First-principles data

We ran MACE-MPA-0 (machine-learned potential) on ScCu2AlO4 (C2/m) and found that its energy of formation is -2.30 eV/atom. When BaTaIr6Si4 (P6/mmm) is calculated with PET-OMat-S (machine-learned potential), the volume is 16.6 Å³/atom. When In5AlAs6 (P3m1) (-2.25% biaxial strain in the (0001) plane, other dimensions held) is calculated with DFT-LDA (remark: doubtful), the energy relative to the unstrained cell is 13.33 meV/atom. When Heusler MnNi2Sb (Fm-3m) is calculated with DFT-LDA, the density of states within about 0.2 eV of the Fermi level is 0.531 states/eV per atom, the mean Fermi velocity is 4.593 10⁵ m/s, the spin polarisation near the Fermi level is -10.08 % and the largest spin moment on one atom is 3.714 μB. Experimentally, ZrOS (P213) has a volume of 15.40 Å³/atom (diffraction). When tetragonal zirconium oxysulfide (P4/nmm) is calculated with PET-OMat-S (machine-learned potential), the volume is 13.9 Å³/atom. We ran GFN1-xTB (tight binding) on Ge3SiC2 (P3m1) and found that its density of states within about 0.2 eV of the Fermi level is 0.405 states/eV per atom, its shear modulus (Hill average) is 15.05 GPa, its Young's modulus (Hill average) is 41.22 GPa, its elastic constant C11 is 159.8 GPa, its elastic constant C12 is 74.25 GPa and its elastic constant C13 is 12.80 GPa. We ran TASK on antifluorite dipotassium oxide (remark: doubtful) and found that its hole mass (harmonic mean over directions) is 6.670 m_e. We ran rVV10 on Pd2SnGe (Pmn21) (-1% [100] uniaxial strain) and found that its volume is 18.9 Å³/atom. We ran DFT (PBEsol) on AuIn3 (P63/mmc) (on the lattice of NiIn3) (remark: doubtful) and found that its density of states within about 0.2 eV of the Fermi level is 0.406 states/eV per atom. When tetragonal calcium peroxide is calculated with r2SCAN+rVV10 (remark: without LO-TO splitting), the top optical phonon is 932 cm-1. When In (Im-3m) (+1% uniaxial strain along [111]) is calculated with MS2, the density of states within about 0.2 eV of the Fermi level is 0.448 states/eV per atom, the mean Fermi velocity is 15.76 10⁵ m/s, the energy relative to the unstrained cell is 0.397 meV/atom and the uniaxial stress, positive in tension is 0.383 GPa. In experiments on MgH2 (alpha, rutile type, P42/mnm), the refractive index is 1.95 (at 589.3 nm, in the basal plane, optical measurement). We ran r2SCAN meta-GGA on alpha-PbO2-type magnesium hydride (input cell of Pbcn symmetry) and found that its lowest optical phonon at the zone centre (negative if imaginary) is 189.8 cm⁻¹, its mean electronic relative permittivity is 3.708 and its long-wavelength refractive index (mean over directions) is 1.926. We ran r2SCAN meta-GGA on hcp silver (hexagonal close-packed starting structure) and found that its density of states within about 0.2 eV of the Fermi level is 0.270 states/eV per atom and its mean Fermi velocity is 13.89 10⁵ m/s. We ran DFT (PBEsol) on MgCdHgSe3 (P3m1) (remark: doubtful: the gap is so narrow that the bands may be inverted) and found that its mean electron mass is 0.03 m_e. We ran DFT (PBEsol) on BaCrSb2 (I4/mmm) (ε = -2.25% along [001], all other strain components zero) and found that its net moment is 0.00 μB/atom. We ran HSE06 hybrid DFT on HgGaSSe (P-6m2) and found that its theoretical smallest direct gap is 0.723 eV. We ran DFT (PBEsol) on Al5In3P2As2Sb4 (Cm) (ε_biax = -0.8% in the (010) plane) and found that its lattice constant a is 13.88 Å, its lattice constant b is 8.464 Å, its lattice constant c is 10.05 Å, its density is 4.576 g/cm³, its mean distance to the nearest neighbour is 2.510 Å and its shortest distance from In to its first shell of neighbours is 2.539 Å. When Pb4S3Se (R-3m) (-1.6% [0001] uniaxial strain) is calculated with DFT (PBE), the volume is 27.7 Å³/atom. We ran DFT (PBE) on PdAu5Sn2 (Pmm2) and found that its energy of formation is -0.14 eV/atom. We ran DFT (PBEsol) on ZrWN2 (P-6m2) (at 7.5 GPa) and found that its lattice constant a is 2.932 Å, its lattice constant c is 5.674 Å, its density is 11.91 g/cm³ and its mean distance to the nearest neighbour is 2.164 Å. We ran DFT (PBE) on Zn2PbAs (Pm) and found that its density is 7.780 g/cm³, its mean distance to the nearest neighbour is 2.785 Å, its lattice constant a is 3.765 Å, its lattice constant b is 3.850 Å, its lattice constant c is 6.080 Å and its β of the conventional cell is 91.02 °. We ran WC on NbSbBr (P3m1) (ε_biax = +1% in the (0001) plane) and found that its density of states within about 0.2 eV of the Fermi level is 0.765 states/eV per atom and its mean Fermi velocity is 3.291 10⁵ m/s. When orthorhombic MgSiN2 (Pna21) is calculated with DFT-LDA, the volume is 10.5 Å³/atom. When a 2D sheet of In3Al2GaSe4Te2 is calculated with GLLB-SC, the hole mass (harmonic mean over directions) is 0.292 m_e.